DFT results

- tetragonal KN3 in I4/mcm: r2SCAN (remark: without LO-TO splitting) highest-frequency Γ mode without LO–TO splitting 2109 cm^-1 [experiment: highest zone-centre phonon = 2002 cm⁻¹ (infrared)]
- Li4Mg2ON2 in P3m1: r2SCAN+rVV10 E_form -1.1 eV per atom
- YRu2Ge2 in I4/mmm: r2SCAN E_form -0.7 eV per atom
- KCu4P2 in R-3m: r2SCAN+rVV10, from the optical spectrum free-carrier plasma energy 4.11 eV
- LiBaAuSb2 in P4/nmm: r2SCAN net magnetization 0.0 μB per atom
- SnMgSc in I4/mmm: r2SCAN net magnetization 0.0 μB per atom
- AlSe in P6_3/mmc: HSE06 calculated energy gap 2.3 eV
- Hg2(OH)F3·H2O in Pm: r2SCAN+D4 density 6.72 g cm⁻³, energy relative to the most stable decomposition products 76 meV per atom
- NiSbTe in P3m1: r2SCAN average volume per atom 23 Å³/atom
- YNbB4 in Pbam: r2SCAN average volume per atom 11 Å³/atom
- MoSeS in R3m: HSE06+D3 calculated energy gap 1.1 eV [experiment: MoSeS (Janus 1H monolayer, P3m1): optical gap = 1.75 eV (monolayer, 77 K, photoluminescence)]
- MoB2 in P6_3/mmc: r2SCAN average volume per atom 10 Å³/atom [experiment: MoB2 (P6/mmm): volume = 8.36 Å³/atom (diffraction)]
- NbNaO3 in R3m: r2SCAN+rVV10 (remark: without LO-TO splitting) highest-frequency Γ mode without LO–TO splitting 639 cm^-1
- KRbCs2Br4 in R-3m: r2SCAN+rVV10 E_form -2.0 eV per atom
- HgBaCs2Sb2 in Pmc2_1, temperature: 300: Boltzmann equation in PET-OMAD, on a structure that the potential relaxed and DFT didn't average lattice thermal conductivity at 300 K from the Boltzmann transport equation with a machine-learned potential 0.29 W/(m·K), phonon thermal conductivity in the direction of highest conductivity at 300 K from Boltzmann transport calculations with an ML potential 0.39 W/(m·K), lowest directional lattice thermal conductivity at 300 K from the Boltzmann transport equation with a machine-learning interatomic potential 0.19 W/(m·K), κph anisotropy ratio (max/min, 300 K, MLFF + BTE) 2.04, isotopically pure mean κL at 300 K (MLIP, BTE) 0.29 W/(m·K), mean ratio of phonon linewidth to phonon frequency at 300 K from the Boltzmann equation with MLIP force constants 7.8 %
- LiCaN in P42/mmc: r2SCAN E_form -0.8 eV per atom [experiment: LiCaN (Pnma): formation enthalpy = -217 kJ/mol, or -0.749 eV/atom (powder, high-temperature oxide melt drop solution calorimetry)]
- ZnCaGeH in P4/nmm: r2SCAN average volume per atom 16 Å³/atom
- In2Zn3Se6 in R3: r2SCAN+rVV10 net magnetization 0.0 μB per atom
- GaCuZr in P-6m2: r2SCAN average volume per atom 16 Å³/atom
- MgSb2Se4 in Fd-3m: r2SCAN+rVV10 density 4.95 g cm⁻³, energy relative to the most stable decomposition products 94 meV per atom, cohesive energy of the solid 3.13 eV per atom
- CuLaSb2 in P4/nmm: r2SCAN minimum eigenvalue of the electron-phonon resistivity tensor ρe-ph at 300 K 29.02 μΩ cm, ratio of the largest to the smallest principal resistivity 11.67, phonon contribution to the resistivity at 77 K (Ziman formula, r2SCAN meta-GGA) 8.84 μΩ cm, phonon-limited (1/ρ)(dρ/dT) at T = 300 K from r2SCAN 0.343 % per K, r2SCAN Drude scattering time τ at 300 K 5.2 fs, r2SCAN plasma frequency 4.76 eV
- Sc2CaO4 in Fd-3m: HSE06 calculated energy gap 5.6 eV
- Lu2NiZn in Fm-3m: r2SCAN net magnetization 0.0 μB per atom
- r-BN in R3m, wavelength: 1064: crystal optics for second-harmonic generation (r2SCAN's bands, shifted to HSE06's gap) optical birefringence at 1064 nm 0.465, shortest wavelength generated by phase-matched frequency doubling 228 nm [experiment: BN (hexagonal layered (hBN), P63/mmc): size of the birefringence = 0.9 (single crystal, at 250 nm, optically negative, imaging spectroscopic ellipsometry)]